Simulation summary

With HSE06, we obtain for the point defect Ba(i) (q = 0) in BaMnWO6 (space group P312) (27 atoms per supercell) a calculated maximum gap around the Fermi energy of 2.863 eV, a calculated E_gap (HOMO-LUMO) of 2.863 eV, a total spin magnetic moment of the cell of 11 Bohr magnetons and a largest atomic spin magnetic moment of 4.328 Bohr magnetons. With r2SCAN+rVV10, we obtain for MgHg2Zn2Se5 (space group I-4m2) a calculated maximum gap around the Fermi energy of 0.823 eV and a calculated E_gap (HOMO-LUMO) of 0.823 eV. Calculations on MgInCl3 (space group Pm-3m) with DD-r2SCANH yield a calculated maximum gap around the Fermi energy of 5.341 eV and a calculated E_gap (HOMO-LUMO) of 5.341 eV. Calculations on Zn3S2Se (space group Pm) with HSE06 yield a calculated maximum gap around the Fermi energy of 2.863 eV and a calculated E_gap (HOMO-LUMO) of 2.863 eV. Calculations on the point defect Zn(Cu) in Ag2CuTaTe4 (space group P-42m) (1/4 substitution) with HSE06 yield a calculated maximum gap around the Fermi energy of 0.972 eV, a calculated E_gap (HOMO-LUMO) of 0.470 eV, a total spin magnetic moment of the cell of 1 Bohr magnetons and a largest atomic spin magnetic moment of 0.371 Bohr magnetons. With HSE06, we obtain for Be substituting for Cu in delafossite LaCuO2 (space group R-3m) (12.5% Be) (remark: doubtful: the moment doesn't fit the electron count, so bands are partly filled on this k-mesh) a calculated maximum gap around the Fermi energy of 3.586 eV, a calculated E_gap (HOMO-LUMO) of 0.000 eV, a total spin magnetic moment of the cell of 0.750 Bohr magnetons and a largest atomic spin magnetic moment of 0.015 Bohr magnetons. Calculations on the point defect V(Ti) (q = 0) in MgLu2TiO6 (space group P21/c) (40 atoms per supercell) with r2SCAN50 (remark: doubtful) yield a calculated maximum gap around the Fermi energy of 4.969 eV. With HSE06, we obtain for the point defect Sc(Y) (q = 0) (site 3 of 4) in YScN2 (space group Pmm2) (32 atoms per supercell) a calculated maximum gap around the Fermi energy of 1.052 eV and a calculated E_gap (HOMO-LUMO) of 1.052 eV. With PBEsol, we obtain for Br substituting for Se in pyrite-type MgSe2 (space group Pa-3) (1 in 16) (remark: doubtful) a calculated maximum gap around the Fermi energy of 0.765 eV. Measurements on undoped GeO2 (rutile, P42/mnm) find a band gap of 4.6 eV. With PBEsol+D3(BJ), we obtain for the point defect Sb(Ge) in alpha-cristobalite GeO2 (1/8 substitution) a calculated maximum gap around the Fermi energy of 1.629 eV and a calculated E_gap (HOMO-LUMO) of 0.278 eV. As measured, InGaZnO4 (R-3m) has a band gap of 3.27 eV (powder, optical gap). With HISS, we obtain for InGaZnO4 (space group R3m) a calculated maximum gap around the Fermi energy of 4.124 eV and a calculated E_gap (HOMO-LUMO) of 4.124 eV. In experiments on SiC (P63mc), the band gap is 3.26 eV (4H, below 5 K). Calculations on 4H-SiC with LDA yield a calculated maximum gap around the Fermi energy of 2.189 eV and a calculated E_gap (HOMO-LUMO) of 2.189 eV. With PBEsol, we obtain for In3GaAl4N8 (space group Pm) a calculated maximum gap around the Fermi energy of 1.458 eV and a calculated E_gap (HOMO-LUMO) of 1.458 eV. With CAM-B3LYP, we obtain for a neutral Al-on-Ga antisite in GaAl3N3P (space group Amm2) (64-atom cell) a calculated maximum gap around the Fermi energy of 3.194 eV and a calculated E_gap (HOMO-LUMO) of 3.194 eV. Calculations on a neutral O interstitial in In2Ga5As6Sb (space group R3m) (42-atom cell) with PBEsol0 yield a calculated maximum gap around the Fermi energy of 0.982 eV and a calculated E_gap (HOMO-LUMO) of 0.982 eV. With TASK, we obtain for ZrSn2S6 (space group P-31m) a calculated maximum gap around the Fermi energy of 1.308 eV and a calculated E_gap (HOMO-LUMO) of 1.308 eV. With optPBE-vdW, we obtain for the point defect I(Cl) in Ac2NOCl (space group P3m1) (1/9 substitution) a calculated maximum gap around the Fermi energy of 1.705 eV and a calculated E_gap (HOMO-LUMO) of 1.705 eV. Calculations on the point defect Se(Br) in Cs3Cl2Br (space group P-3m1) (1/4 substitution) with DD-RSH-CAM (remark: doubtful) yield a calculated maximum gap around the Fermi energy of 3.734 eV. As measured, undoped YCuO2 (phase not stated) has an optical gap of 3.5 eV. Calculations on Si substituting for Cu in 2H-YCuO2 (space group P63/mmc) (12.5% Si) with HSE06 (remark: doubtful) yield a calculated maximum gap around the Fermi energy of 0.841 eV. Calculations on the point defect Na(Mg) in murdochite-type Mg6MnO8 (4.17% Na substitution) with HSE06 yield a calculated maximum gap around the Fermi energy of 3.594 eV, a calculated E_gap (HOMO-LUMO) of 0.195 eV, a total spin magnetic moment of the cell of 11 Bohr magnetons and a largest atomic spin magnetic moment of 2.799 Bohr magnetons. In experiments on undoped Mg2SiO4 (forsterite, Pnma), the band gap is 8.7 eV (300 K, normal-incidence specular reflectance). Calculations on the point defect Ga(Mg) (6-fold site) in Mg2SiO4 (space group Cmc21) (1/12 substitution) with rVV10 yield a calculated maximum gap around the Fermi energy of 3.200 eV and a calculated E_gap (HOMO-LUMO) of 0.000 eV. In the lab, Sb2S3 (Pnma) shows a band gap of 1.7 eV (0 K). With HSE06+D3(BJ), we obtain for stibnite Sb2S3 (space group Pnma) a calculated maximum gap around the Fermi energy of 1.814 eV and a calculated E_gap (HOMO-LUMO) of 1.814 eV. Calculations on the point defect Na(Hg) (q = 0) in CsNaHgTe2 (space group I-4m2) (45 atoms per supercell) with HSE06 yield a calculated maximum gap around the Fermi energy of 1.217 eV and a calculated E_gap (HOMO-LUMO) of 0.000 eV. With HSE06+D3(BJ), we obtain for the point defect Bi(Se) (site 2 of 3) in In4Se3S (space group P-6m2) (1/18 substitution) a calculated maximum gap around the Fermi energy of 0.944 eV and a calculated E_gap (HOMO-LUMO) of 0.000 eV. With GW (G₀W₀@r2SCAN), we obtain for a neutral Te vacancy (site 2 of 2) in Ga8Te2Se3S3 (space group P1) (32-atom cell) a calculated maximum gap around the Fermi energy of 0.898 eV and a calculated E_gap (HOMO-LUMO) of 0.898 eV. Calculations on the point defect V(Cd) (q = 0) (site 4 of 6) in Cd6HgTe7 (space group P1) (28 atoms per supercell) with LDA yield a calculated maximum gap around the Fermi energy of 0.562 eV and a calculated E_gap (HOMO-LUMO) of 0.000 eV. With LC-ωPBE, we obtain for the point defect F(i) (q = 0) in LaNiO6At (space group P312) (27 atoms per supercell) (remark: doubtful) a calculated maximum gap around the Fermi energy of 5.784 eV. With DD-r2SCANH, we obtain for the point defect O(i) (q = 0) in Ba5Au2O8 (space group I4/mmm) (30 atoms per supercell) (remark: doubtful: the moment doesn't fit the electron count, so bands are partly filled on this k-mesh) a calculated maximum gap around the Fermi energy of 1.893 eV, a calculated E_gap (HOMO-LUMO) of 0.000 eV, a total spin magnetic moment of the cell of 1.5 Bohr magnetons and a largest atomic spin magnetic moment of 0.752 Bohr magnetons. As measured, LaSe2 (P21/c) has a band gap of 1.06 eV (film, optical transmission). With r2SCAN, we obtain for the point defect P(Se) (site 1 of 4) in LaSe2 (space group Pma2) (1/16 substitution) a calculated maximum gap around the Fermi energy of 0.221 eV and a calculated E_gap (HOMO-LUMO) of 0.000 eV. With r2SCAN, we obtain for the point defect Te(S) (q = 0) (site 1 of 3) in Zn5S3Te2 (space group Cm) (30 atoms per supercell) a calculated maximum gap around the Fermi energy of 0.797 eV and a calculated E_gap (HOMO-LUMO) of 0.797 eV. With HSE06, we obtain for the point defect Sb(S) in BaLa2S4 (space group I-42d) (1/16 substitution) a calculated maximum gap around the Fermi energy of 0.657 eV, a calculated E_gap (HOMO-LUMO) of 0.648 eV, a total spin magnetic moment of the cell of 1 Bohr magnetons and a largest atomic spin magnetic moment of 0.369 Bohr magnetons. Calculations on the point defect P(C) (next to 1 H) in ZnC4H2O4 (space group C2/c) (4.17% P substitution) with HISS (remark: doubtful) yield a calculated maximum gap around the Fermi energy of 2.978 eV.